SnGeO4 (Cmmm, No. 65), +2.4% biaxial strain in the (100) plane
functional: r2SCAN
longest distance from Ge to its first shell of neighbours: 1.985 Å
strain normal to the (100) plane: -1.076 %

CaLaFe4Si4 (P4/mmm, No. 123)
functional: r2SCAN
volume: 15.7 Å³/atom

Sc2InSe4Cl (C2/m, No. 12)
functional: PET-OMat-S (machine-learned potential)
volume: 22.5 Å³/atom

Hf2Ir3Ni3 (Pmmm)
functional: LDA
density of states within about 0.2 eV of the Fermi level: 0.869 states/eV per atom

La3BiSe2 (P-3m1, No. 164), +0.5% biaxial strain in the (0001) plane
functional: r2SCAN
volume: 31.2 Å³/atom

CoMnF6 (R-3, No. 148)
functional: PBEsol
volume: 11.4 Å³/atom

UMn2Ge2 (I4/mmm), +3.6% biaxial strain in the (001) plane, other dimensions held
functional: HSE06
calculated band gap: 0.00 eV
experiment: unstrained UMn2Ge2 (ThCr2Si2 type, I4/mmm): band gap 0 eV (a metal, no gap)

Cu2S3 (R-3m, No. 166)
functional: r2SCAN+D3(BJ)
volume: 14.7 Å³/atom

Ti2Cu3 (Cmcm, No. 63), +3% shear strain between [001] and [100]
functional: EAM (force field)
remark: doubtful: it relaxed to a cell whose proportions differ from the given one's by over 8%
energy relative to the unstrained cell: 3.185 meV/atom
shear stress: 2.364 GPa

C28H30O2S2 (P-1, No. 2), at 3 GPa
functional: r2SCAN+D3(BJ)
lattice constant a: 4.622 Å
lattice constant b: 7.499 Å
lattice constant c: 14.40 Å
density: 1.557 g/cm³
mean distance to the nearest neighbour: 1.164 Å
shortest distance from S to its first shell of neighbours: 1.693 Å
experiment: C28H30O2S2 (P-1): a = 5.118, b = 7.873, c = 15.815 Å (single crystal, 293 K, single-crystal X-ray diffraction, on the paper's own axes)

GaBPAs (Pmm2, No. 25)
functional: PET-OMat-S (machine-learned potential)
volume: 17.2 Å³/atom

K6GaBAs4 (C2, No. 5)
functional: PBEsol
formation energy: -0.32 eV/atom

Sb3S4 (R-3m, No. 166)
functional: HSE06
density of states within about 0.2 eV of the Fermi level: 0.337 states/eV per atom

1T'-TaTe2
functional: MS-PBEl
density of states within about 0.2 eV of the Fermi level: 0.371 states/eV per atom

MnFe3PtNi3 (Imm2, No. 44)
functional: r2SCAN
lattice constant a: 3.709 Å
lattice constant b: 3.726 Å
lattice constant c: 14.13 Å
density: 10.10 g/cm³
mean distance to the nearest neighbour: 2.528 Å
shortest distance from Fe to its first shell of neighbours: 2.499 Å

SbAs3Se2Te4 (Pm, No. 6)
functional: r2SCAN+D3(BJ)
calculated smallest direct gap: 0.467 eV

Ga5Al3P5As3 (Pm, No. 6)
functional: PET-OMat-S (machine-learned potential)
formation energy: -0.27 eV/atom

ScNb2O6 (P-1, No. 2)
functional: MACE-MPA-0 (machine-learned potential)
lowest optical phonon at the zone centre (negative if imaginary): -142.4 cm⁻¹

Ba3CaO4 (Cmmm, No. 65)
functional: rigid-ion Morse (force field)
shear modulus (Hill average): 33.84 GPa
Young's modulus (Hill average): 86.65 GPa
Poisson's ratio (Hill average): 0.280
longitudinal speed of sound in a polycrystal: 4.415 km/s
transverse speed of sound in a polycrystal: 2.439 km/s
elastic Debye temperature: 304.1 K

Cr4MgGa (P4/nmm, No. 129)
functional: PET-OMat-S (machine-learned potential)
remark: not the ground state
formation energy: 0.16 eV/atom

MnFeCo3Ni3 (P4mm), +2.4% biaxial strain in the (001) plane
functional: PET-OMat-S (machine-learned potential)
volume: 11.3 Å³/atom

NbCr3C4 (Pm-3m, No. 221), -1% biaxial strain in the (001) plane
functional: SCAN+rVV10
magnetic moment: 0.80 μB/atom

Au6Sn5 (C2/m, No. 12)
functional: HSE06
calculated band gap: 0.00 eV

ZnSnGePAs (P1, No. 1)
functional: PBEsol
remark: without LO-TO splitting
highest zone-center phonon: 335 cm-1